According to DFT-PBEsol, CaCu5-type LaNi5 [P6/mmm] (+0.5% biaxial strain in the (0001) plane) has a density of electronic states g(E) within roughly 0.2 eV on either side of the Fermi level of 1.028 states/eV per atom, a spin polarization near the Fermi level of -24.30 %, a maximum site-projected spin moment of 0.301 μB, an elastic strain energy of 0.573 meV per atom and an average in-plane normal stress (+ tensile, − compressive) of 1.317 GPa.
At the BLYP level, cubic CrCaO$_{3}$ (at 2.5 gigapascals) shows a density of electronic states g(E) within roughly 0.2 eV on either side of the Fermi level of 0.762 states/eV per atom, a spin polarization near the Fermi level of 95.85 % and a maximum site-projected spin moment of 1.816 μB. In experiments on CrCaO3 (orthorhombic GdFeO3-type perovskite, Pnma) at ambient pressure, the ordered moment is 1.38 μB (powder, for Cr, 1.8 K, zero-field muon spin rotation).
According to DFT-PBE, ReSSe [R3m, No. 160] has a density of electronic states g(E) within roughly 0.2 eV on either side of the Fermi level of 0.699 states/eV per atom and an average v$_{F}$ of 3.491 10⁵ m/s.
At the optB86b-vdW level, Bi$_{2}$Sb$_{2}$P$_{3}$I$_{3}$ [Cm, No. 8] shows a density of electronic states g(E) within roughly 0.2 eV on either side of the Fermi level of 0.331 states/eV per atom.
According to DFT-PBEsol, rock salt WC (fixed TaC cell) has a density of electronic states g(E) within roughly 0.2 eV on either side of the Fermi level of 0.584 states/eV per atom.
According to DFT (r2SCAN), C54 TiGe$_{2}$ (biaxial ε$_{∥}$ = -0.75%, (001) plane) has a density of electronic states g(E) within roughly 0.2 eV on either side of the Fermi level of 0.338 states/eV per atom, an elastic strain energy of 1.494 meV per atom and an average in-plane normal stress (+ tensile, − compressive) of -1.714 GPa.
According to DFT (LDA), Ge$_{3}$C [P3m1, No. 156] has a density of electronic states g(E) within roughly 0.2 eV on either side of the Fermi level of 0.152 states/eV per atom.
According to LAK, AlVO$_{3}$ [R-3, No. 148] (biaxial ε$_{∥}$ = -1.5%, (0001) plane) (remark: doubtful: the average over energy may be far from the value at the Fermi level itself, and can even change the other way) has a density of electronic states g(E) within roughly 0.2 eV on either side of the Fermi level of 0.121 states/eV per atom.
According to DFT-PBE, Ni$_{2}$Ir$_{2}$GeSi$_{3}$ [Pm, No. 6] has a density of electronic states g(E) within roughly 0.2 eV on either side of the Fermi level of 0.267 states/eV per atom.
At the DFT-PBE level, an ultrathin sheet of Cu$_{3}$GeSe$_{4}$ shows a density of electronic states g(E) within roughly 0.2 eV on either side of the Fermi level of 0.295 states/eV per atom.
At the DFT (LDA) level, CdZnO2 [P4/nmm] shows a density of electronic states g(E) within roughly 0.2 eV on either side of the Fermi level of 0.182 states/eV per atom.
At the DFT (LDA) level, TiSi [Cmmm, No. 65] (uniaxial strain ε = -1.6% along [001]) shows a density of electronic states g(E) within roughly 0.2 eV on either side of the Fermi level of 0.561 states/eV per atom and a uniaxial tensile stress (negative in compression) of -3.005 GPa.
At the rSCAN level, WC-type NbN [P-6m2] (at 12 GPa) shows a density of electronic states g(E) within roughly 0.2 eV on either side of the Fermi level of 0.091 states/eV per atom.
According to LAK, Ga$_{3}$Ru$_{2}$ [P6$_{3}$/mmc, No. 194] has a density of electronic states g(E) within roughly 0.2 eV on either side of the Fermi level of 0.405 states/eV per atom.
According to DFT (r2SCAN), PdPt$_{3}$GeSi$_{3}$ [Pm, No. 6] (biaxial ε$_{∥}$ = +1.5%, (010) plane) has a density of electronic states g(E) within roughly 0.2 eV on either side of the Fermi level of 0.252 states/eV per atom.
At the DFT-PBE level, BaSrV2O6 [P-6m2] shows a density of electronic states g(E) within roughly 0.2 eV on either side of the Fermi level of 0.481 states/eV per atom, a spin polarization near the Fermi level of 80.71 % and a maximum site-projected spin moment of 0.233 μB.